With AK13, we obtain for LiBC4P4 (P-43m) a computed minimum direct band gap of 3.646 eV.
With HSE, we obtain for Rb₂MgCdAs₂ (No. 115) a computed minimum direct band gap of 1.223 eV.
Calculations on Al₃P₂As (No. 156) (+0.75% biaxial strain in the (0001) plane) with rSCAN yield a computed minimum direct band gap of 2.806 eV.
With DD-PBE0, we obtain for Ag2HgCl2Br2 (C2) (+3.38% shear strain between [001] and [010]) a computed minimum direct band gap of 3.302 eV.
Calculations on HgO (P3221) (+1.6% uniaxial strain along [0001]) with HSE06+D3 (remark: doubtful: two programs disagree under rVV10) yield a computed minimum direct band gap of 2.837 eV.
With r2SCAN50, we obtain for InGa₅P₄As₂ (No. 156) a computed minimum direct band gap of 3.716 eV.
With GW (G₀W₀@r2SCAN), we obtain for BaCaCdAs₂ (No. 36) (on the lattice of BaCaCdSb2) a computed minimum direct band gap of 0.747 eV.
With B1WC, we obtain for BiAlO₃ (No. 148) a computed minimum direct band gap of 4.626 eV.
With HSE06+D3(BJ), we obtain for Sn₂PtS₄Se₂ (No. 12) (-1% biaxial strain in the (100) plane) a computed minimum direct band gap of 1.898 eV.
With DD-r2SCANH, we obtain for SrSWO₆ (No. 143) a computed minimum direct band gap of 6.043 eV.
When BN (hexagonal (h-BN), P63/mmc) is measured, the smallest direct gap is 6.45 eV (film, doped, 300 K, photocurrent excitation spectroscopy). With DD-RSH-CAM, we obtain for BN (F-43m) (-1% biaxial strain in the (111) plane) a computed minimum direct band gap of 11.64 eV.
With mBEEF, we obtain for Cd₃Te₂Cl₂ (No. 199) (on the lattice of Hg3Te2Cl2) a computed minimum direct band gap of 2.112 eV.
Calculations on indium vanadate (InVO₄) (No. 63) with r²SCAN yield a computed minimum direct band gap of 3.538 eV.
As measured, Al0.75Ga0.25N (alloy, wurtzite, P63mc) has a band gap of 5.25 eV (film, 300 K, deep-UV photoluminescence). Calculations on GaAl3N4 (C2/m) (-3% biaxial strain in the (001) plane) with HSE yield a computed minimum direct band gap of 5.516 eV.
With r2SCANh, we obtain for Cd₄SSe₃ (No. 6) (+1.6% biaxial strain in the (001) plane, other dimensions held) a computed minimum direct band gap of 1.596 eV.
With r²SCAN, we obtain for Sc5Al2N7 (R-3m) a computed minimum direct band gap of 1.699 eV.
Calculations on CdSbCl (P21/m) with HSE06+D3(BJ) (remark: doubtful: it relaxed to a cell whose proportions differ from the given one's by over 8%) yield a computed minimum direct band gap of 1.227 eV and a hole effective mass (harmonic mean over directions) of 0.365 m0.
With HSE, we obtain for NaLi2BrI2 (I4/mmm) (at 3 GPa) a computed minimum direct band gap of 5.503 eV.
Calculations on Ra₃SrS₄ (No. 65) with HSE yield a computed minimum direct band gap of 3.228 eV.
Calculations on B₄P₃N (No. 44) (+1% biaxial strain in the (010) plane) with GLLB-SC yield a computed minimum direct band gap of 1.234 eV.
With HSE, we obtain for AgAlO2 (P63/mmc) a computed minimum direct band gap of 4.134 eV.
With sX-LDA, we obtain for GaCl₂Br (No. 12) (at 3 GPa) a computed minimum direct band gap of 4.598 eV.
With r2SCANh, we obtain for NaSrSb (F-43m) a computed minimum direct band gap of 2.526 eV.
With LDA, we obtain for AlB₃N₄ (No. 215) (at 16 GPa) a computed minimum direct band gap of 3.511 eV.